Simulation summary

Ta7Fe (Im-3m) by DFT-HSE06 => volume 17.1 Å³/atom
tetragonal KNbO$_3$, +2% biaxial strain in the (110) plane by PET-OMAD-S+D3(BJ) (machine-learned potential) => volume 12.9 Å³/atom; vs lab value: unstrained KNbO3 (P4mm): volume 12.98 Å³/atom (diffraction)
wurtzite-kesterite Ag$_2$ZnSiS$_4$, -1.5% uniaxial strain along [010] by DFT-PBEsol => volume 20.1 Å³/atom
Mn$_2$W$_3$Sn (Cmmm) by DFT-r2SCAN => density of states within about 0.2 eV of the Fermi level 0.464 states/eV per atom, spin polarisation near the Fermi level -10.12 %, largest spin moment on one atom 3.551 μB